DFT results

SnZnPAs [Pmm2], +0.5% uniaxial deformation along [010] | revPBE+D3(BJ) | calculated bandgap energy 0.2 eV
indium trifluoride [R-3c] | DFT-PBEsol | calculated bandgap energy 3.9 eV; vs observed: band gap = 8.2 eV
Hf4CN2 [Cmme], at a pressure of 5 GPa | DFT-PBEsol | calculated bandgap energy 0.0 eV
MgZnO2 [C2/m] | PBE0@PBE | calculated bandgap energy 4.8 eV; vs observed: MgZnO2 (alloy, P63mc): band gap = 4.5 eV (film)
cadmium monosulfide, sheet | DFT-PBE | calculated bandgap energy 0.9 eV
molybdenum(IV) selenide, sheet | WC | calculated bandgap energy 1.5 eV
Zn3S2Te [P3m1] | DFT-PBE | calculated bandgap energy 0.3 eV
GaSc2N3 [P-3m1] | PBE0 | calculated bandgap energy 2.6 eV
wurtzite MgO [P63mc], +0.75% biaxial strain in the (0001) plane | GW (G0W0@PBE) | calculated bandgap energy 5.5 eV; vs observed: unstrained MgO (rock-salt, Fm-3m): band gap = 7.8 eV (approximate)
YbNi2SiGe [I4mm] | DFT-PBE (remark: 4f levels left out) | calculated bandgap energy 0.0 eV
VHfLi2O4 [P4/mmm] | DFT-PBE | calculated bandgap energy 0.0 eV
Pd2Ag3LiH4 [Amm2], uniaxial ε_[100] = +2%, ε⊥ = 0 | DFT-r2SCAN | calculated bandgap energy 0.0 eV